First-principles data

| Crystal | Symmetry | System | lab value | Theory | Remark | Result |
|---|---|---|---|---|---|---|
| Co₂RhAl₃ | P-3m1, No. 164 | - | - | SevenNet-0 (machine-learned potential) | - | E_form -0.77 eV/atom |
| SrAgSF | P4/nmm | (100) surface, 8.1 Å film | - | PET-OMat-S (machine-learned potential) | - | surface energy per unit area 0.64 J m-2 |
| orthorhombic perovskite LaScO₃ | - | - | a = 5.794, b = 8.095, c = 5.678 Å (295 K, on the paper's own axes) | PBEsol | - | a-axis lattice constant 5.773 Å; cell length b 8.047 Å; cell length c 5.642 Å |
| Hf₂TiSnO₈ | P2, No. 3 | As dopant on an O site (As_O) (site 4 of 4), sublattice concentration 1/32 | - | PBE | - | a-axis lattice constant 5.559 Å; cell length b 5.578 Å; cell length c 6.149 Å; mean distance between the dopant and its 3 nearest neighbours 2.602 Å; volume change per atom 1.942 % |
| CdZnSeTe | R3m | - | - | PBE | - | calculated highest occupied to lowest unoccupied eigenvalue gap 0.000 eV |
| rhombohedral Cr₂S₃ | - | - | ordered moment 1.82 μB (β, for Cr, 4.2 K, Cr III site) | r²SCAN | - | maximum local spin moment 2.882 μ_B |
| Mg6Zn3CdO10 | Pm | - | - | PBE | - | atomic volume 10.2 Å3/atom |
| Li₂PdIn | F-43m, No. 216 | Pb dopant on an In site (Pb_In), sublattice concentration 1/8 | - | vdW-DF-C09 | doubtful: it includes the strain energy of another functional's geometry | substitution energy E_sub 0.20 eV |
| gamma-Ni (111) | - | 17.8 Å thick film | - | PBE | - | near-Fermi-level density of states (DOS, window half-width ≈ 0.2 eV) 1.663 states/eV per atom; spin polarization near the Fermi level -79.83 %; maximum local spin moment 0.658 μ_B |
| InSb (010) | Pmmn, No. 59 | 17.5 Å thick film | - | PBEsol | doubtful: it includes the strain energy of another functional's geometry | surface energy per unit area 0.44 J m-2 |
| NbMoN₂ | P-6m2, No. 187 | neutral N vacancy defect (Vac_N), supercell size: 48 atoms | - | r²SCAN | - | near-Fermi-level density of states (DOS, window half-width ≈ 0.4 eV) 0.422 states/eV per atom |
| ordered In₀.₂₅Ga₀.₇₅Te | P3m1, No. 156 | Cl dopant on a Te site (Cl_Te) (site 2 of 4), doped with 25% chlorine | - | PBE+D3 | doubtful: the moment doesn't fit the electron count, so bands are partly filled on this k-mesh | M_tot per cell 0.719 μ_B; maximum local spin moment 0.290 μ_B |
| rock-salt LiI | - | - | band gap 6.1 eV (rock salt, mostly low-temperature values) | LDA | - | calculated E_g (direct) 4.269 eV |
| ordered TiGe₀.₅Si₁.₅ | C222, No. 21 | Ga dopant on a Si site (Ga_Si) (next to 3 Ge, 6 Si and 5 Ti), sublattice concentration 1/12 | - | PBEsol | - | a-axis lattice constant 8.297 Å; cell length b 8.586 Å; cell length c 4.835 Å; mean distance between the dopant and its 14 nearest neighbours 2.851 Å; volume change per atom 1.007 % |
| SrNi₂As₂ (101) | I4/mmm, No. 139 | 11.6 Å thick film | - | PBE | - | surface energy per unit area 0.69 J m-2 |
| TiMoC₂ | R-3m, No. 166 | neutral Mo vacancy defect (Vac_Mo), supercell size: 28 atoms, reference: pure elements | - | r²SCAN | - | formation energy 4.03 eV |
| LiCrPBr (11-20) | P3m1, No. 156 | 7.0 Å thick film | - | r²SCAN | - | magnetic moment 0.75 Bohr magnetons per atom |
| ordered Ga₀.₅Al₀.₅As₀.₅Sb₀.₅ | R3m, No. 160 | neutral Sb vacancy defect (Vac_Sb), supercell size: 28 atoms, reference: pure elements | - | PBE | doubtful: it includes the strain energy of another functional's geometry | formation energy 1.85 eV |
| fluorite-type PtSn2 | Fm-3m | - | - | PBEsol | - | near-Fermi-level density of states (DOS, window half-width ≈ 0.4 eV) 0.375 states/eV per atom |
| KTaO₃ | Pm-3m, No. 221 | neutral K vacancy defect (Vac_K), supercell size: 40 atoms | - | PBE | doubtful | M_tot per cell 0.121 μ_B; maximum local spin moment 0.005 μ_B |
| ordered WGe₀.₇₅Si₁.₂₅ | Cm, No. 8 | neutral Ge vacancy defect (Vac_Ge) (site 1 of 3), supercell size: 36 atoms | - | r²SCAN | - | near-Fermi-level density of states (DOS, window half-width ≈ 0.4 eV) 0.272 states/eV per atom |
| rhombohedral WS₂ | - | 2D sheet, layer count 2 | - | PET-MAD-S 1.6+D3(BJ) (machine-learned potential) | - | cleavage energy 0.53 J m-2 |
| BaGaO₂F | P4/mmm, No. 123 | - | - | r2SCAN+rVV10 | - | atomic volume 12.8 Å3/atom |
| IrSi | P213 | Pd substituting for Ir, 1 in 16 | - | TPSS | doubtful: it includes the strain energy of another functional's geometry | substitution energy E_sub 0.10 eV |
| orthorhombic NiSi (100) | Pnma, No. 62 | 7.7 Å thick film | - | PBEsol | - | near-Fermi-level density of states (DOS, window half-width ≈ 0.2 eV) 0.551 states/eV per atom |
| K₂NaCl₃ (11-20) | P-3m1, No. 164 | 8.6 Å thick film | - | PBE | - | average nearest-neighbour interatomic distance 2.914 Å; film thickness measured between the outermost atomic centers 6.811 Å; shortest interatomic distance 2.705 Å |
| ordered Hf₀.₁₂₅Ti₀.₈₇₅Si | Pm, No. 6 | Al dopant on a Si site (Al_Si) (site 8 of 8), doped with 12.5% aluminum | - | PBE | - | near-Fermi-level density of states (DOS, window half-width ≈ 0.4 eV) 0.436 states/eV per atom |
| Mg₆S₄TeSe | P3, No. 143 | - | - | PET-MAD-S 1.6 (machine-learned potential) | - | G_VRH 18.53 GPa; Hill Young's modulus E_H 49.61 GPa; largest normal-mode wavenumber at the simulation cell's Brillouin-zone center 352.8 cm^-1; ΔH_mix relative to Mg₃S₂Se (P31m) and Mg₃S₂Te (P31m) -0.493 meV/atom |
| vacancy-ordered double perovskite Cs₂PtI₆ | - | Fe dopant on a Pt site (Fe_Pt), sublattice concentration 1/4 | - | r²SCAN | - | substitution energy E_sub 0.38 eV |
| Mn2SbPSe6 | R3 | sheet, 2 layers | - | LDA | - | near-Fermi-level density of states (DOS, window half-width ≈ 0.2 eV) 0.506 states/eV per atom; spin polarization near the Fermi level 46.68 %; maximum local spin moment 3.745 μ_B |
| ordered Al₀.₅Ga₀.₅P (11-20) | P3m1, No. 156 | 5.8 Å thick film | - | PBE | - | average nearest-neighbour interatomic distance 2.348 Å; film thickness measured between the outermost atomic centers 4.254 Å; shortest interatomic distance 2.318 Å |
| CaAlAs | P3m1, No. 156 | - | - | PBEsol | - | a-axis lattice constant 3.962 Å; cell length c 5.294 Å |